| Crystal | Space group | Case | Theory | Remark | Energy of formation [eV per atom] | expt. |
|---|---|---|---|---|---|---|
| Mn₂SeTe | Pmmn | - | HSE06 | not the ground state; doubtful: it includes the strain energy of another functional's geometry | -0.80 | - |
| SSeSn | P4/mbm | - | PBEsol | - | -0.25 | - |
| SSe₃Zn₄ | P4̄3m | - | HSE06 | doubtful: it includes the strain energy of another functional's geometry | -0.87 | - |
| CMn₈ | Fm3̄m | - | HSE06 | doubtful | 0.31 | - |
| BeKP | P6₃/mmc | - | MACE-MPA-0 (machine-learned potential) | - | -0.44 | - |
| TiZn₅Zr₄ | P4/mmm | - | r2SCAN | - | -0.30 | - |
| BiCu₂Ni₆SbSn₄ | P1 | - | PBEsol | - | -0.12 | - |
| Au₂CeGa₂ | I4/mmm | - | PBEsol | - | -0.57 | - |
| NbTa₂W₅ | Amm2 | - | rev-vdW-DF2 | doubtful: it includes the strain energy of another functional's geometry | -0.08 | - |
| CuGaY | C2/m | - | SevenNet-0 (machine-learned potential) | - | -0.52 | - |
| GaGePSe | P3m1 | - | r2SCAN+D3(BJ) | - | -0.33 | - |
| Cs₂F₄O₂Pu | C2/m | - | r2SCAN | doubtful: it includes the strain energy of another functional's geometry | -3.16 | - |
| F₇GaRbSc | Immm | - | PBEsol | - | -3.21 | - |
| PbAg2GeS3Se | P21 | - | PBEsol | - | -0.29 | - |
| Au₄CaSn | F4̄3m | - | PBEsol | - | -0.42 | - |
| CuInMg₂S₄ | I4̄2m | - | SCAN | doubtful: it includes the strain energy of another functional's geometry | -1.15 | - |
| C₂NY₆ | C2/m | - | N12 | doubtful: it includes the strain energy of another functional's geometry | -0.48 | - |
| Al₄AsSb₃ | R3m | - | HSE06 | doubtful: it includes the strain energy of another functional's geometry | -0.34 | - |
| Br₄MoO | I4 | - | rev-vdW-DF2 | - | -1.09 | - |
| S₂SeTeZr₂ | Pm | - | r2SCAN+rVV10 | - | -1.41 | - |
| Pt4Pd4Ga | I4/mmm | - | PBEsol | - | -0.24 | - |
| Cl₇FeS | P1 | - | PET-OMat-S+D3(BJ) (machine-learned potential) | - | -0.78 | - |
| LiRhS₂ | R3̄m | - | PBEsol | - | -0.83 | - |
| Cu₇Pb | I4/mmm | - | RPA@PBEsol | doubtful: it includes the strain energy of another functional's geometry | 0.11 | - |
| In₂Sc₆SnZn₆ | C2/m | - | vdW-DF-cx | doubtful: it includes the strain energy of another functional's geometry | -0.42 | - |
| zircon-type ScVO4 | I41/amd | - | r2SCAN | - | -3.17 | - |
| D03-ordered AlFe₃ | - | - | optB88-vdW | doubtful: it includes the strain energy of another functional's geometry | -0.18 | formation enthalpy = -78 kJ/mol (assessed experimental data) |
| O₄PbSr₂ | I4/mmm | - | revTPSS | - | -2.04 | O4PbSr2 (Pbam): formation enthalpy = -1565 kJ/mol (powder, 298.15 K, isoperibol solution calorimetry in 6M HCl) |
| Hg₅Se₄Te₄Zn₃ | Cm | P1-ordered, unlike-pair fraction 58% | PET-MAD-S 1.6 (machine-learned potential) | - | -0.39 | - |
| Cd₂PbSe₂Te | P3m1 | - | r2SCAN | - | -0.57 | - |
| Au₂CdGeS₄ | Pmn2₁ | - | PBEsol | - | -0.23 | - |
| C₂LiZr₃ | P6₃/mmc | - | PET-OMat-S (machine-learned potential) | - | -0.57 | - |